- Ba₃Ti₂SnO₉ [Cmm2], N incorporated on the O sublattice (next to 2 Sn), doped with 11.1% nitrogen: r2SCAN (remark: doubtful: the run may have ended in a false, metastable or unconverged electronic or spin state) calculated largest spacing between adjacent energy levels near the Fermi level 1.748 eV, calculated HOMO-LUMO energy gap ΔE_HL 0.000 eV
- Ga₃Al₂N₅ [Cm], neutral N vacancy (site 3 of 5), 30-site supercell: r2SCAN calculated largest spacing between adjacent energy levels near the Fermi level 2.538 eV, calculated HOMO-LUMO energy gap ΔE_HL 0.000 eV [experimental value: Al0.4Ga0.6N (alloy, wurtzite, P63mc): band gap 4.22 eV (film, 295 K, optical transmission)]
- KInS₂ [R-3m]: r2SCAN calculated largest spacing between adjacent energy levels near the Fermi level 2.519 eV, calculated HOMO-LUMO energy gap ΔE_HL 2.519 eV
- HfTi2VO8 [Pm], Ta substituting for Ti (site 2 of 2), 1 in 4: BLYP (remark: doubtful: the moment doesn't fit the electron count, so bands are partly filled on this k-mesh) calculated largest spacing between adjacent energy levels near the Fermi level 2.586 eV, calculated HOMO-LUMO energy gap ΔE_HL 0.000 eV